First-principles data

crystal & space group & functional & formation energy from the elements [eV atom⁻¹] & measured \\
\hline
Ba$_3$MnO$_4$ & #167 & r²SCAN+rVV10 & -2.6 & - \\
EuMn2B6 & Immm & DFT (r2SCAN) & -0.5 & - \\
ordered LaAlSe$_{0.5}$S$_{2.5}$ & #26 & DFT-PBE & -1.6 & - \\
PdIn & Fm-3m & DFT (r2SCAN) & -0.3 & PdIn (Pm-3m): formation enthalpy = -122.8 kJ/mol (powder, 320 K, liquid-tin solution calorimetry) \\
γ-PdCl$_2$ & #14 & HSE06+D3 & -0.7 & PdCl2 (phase not stated): formation enthalpy = -0.687 eV/atom (298 K) \\
Sr$_2$FeAsO$_6$ & #225 & DFT (r2SCAN) & -2.3 & - \\
RaBaHf$_2$O$_6$ & #194 & DFT (r2SCAN) & -3.5 & - \\
Na$_2$CuCoF$_6$ & #1 & DFT (r2SCAN) & -2.4 & - \\
YMnNi$_4$ & #65 & DFT (r2SCAN) & -0.3 & - \\
ZrNbAl & #139 & DFT (r2SCAN) & -0.3 & - \\
La$_2$InGa$_2$ & #71 & DFT (r2SCAN) & -0.7 & - \\
I2O5 & P21/c & r²SCAN+rVV10 & -0.3 & formation enthalpy = -158.1 kJ/mol \\
Ho$_3$Pd$_8$Sb$_4$ & #221 & DFT (r2SCAN) & -0.8 & - \\
Cr$_2$UO$_6$ & #70 & r²SCAN+rVV10 & -2.8 & - \\
CuAlO(PO$_4$) & #12 & DFT (r2SCAN) & -2.3 & - \\
FrScS2 & I-42d & DFT (r2SCAN) & -1.8 & - \\
ScRh$_3$B & #83 & DFT-PBEsol & -0.7 & - \\
Mg$_2$Mn$_4$As$_3$ & #129 & DFT (r2SCAN) & -0.4 & - \\
Hf$_2$Co$_7$ & #69 & DFT (r2SCAN) & -0.2 & - \\
RbLuF$_4$ & #164 & hybrid DFT (HSE06) & -3.8 & - \\
PbMg(TeO$_3$)$_2$ & #164 & DFT (r2SCAN) & -1.4 & - \\
ZnNiFe$_4$O$_8$ & #160 & DFT (r2SCAN) & -1.6 & - \\
La$_2$CuTiO$_6$ & #10 & r²SCAN+U & -3.1 & - \\
K$_2$Ni$_3$S$_2$ & #166 & DFT (r2SCAN) & -0.4 & - \\
NaNO$_3$ & #43 & DFT (r2SCAN) & -1.0 & NaNO3 (R-3c): formation enthalpy = -467.9 kJ/mol (298 K) \\
MoSi$_2$O$_5$(AsO$_4$) & #37 & r²SCAN+U & -2.3 & - \\
AgPdO2 & P2/m & r²SCAN+rVV10 & -0.5 & - \\
Li$_5$Fe$_3$O$_8$ & #5 & r²SCAN+U & -1.9 & - \\
PrBO3 & Pna21 & DFT-PBE & -3.0 & - \\
Sc$_2$Hf$_5$O$_{13}$ & #8 & DFT-PBE & -3.4 & - \\
BeH$_2$B$_2$O$_5$ & #5 & r²SCAN0 & -2.2 & - \\
Y$_2$Os$_2$Rh$_3$B$_4$ & #69 & DFT (r2SCAN) & -0.7 & - \\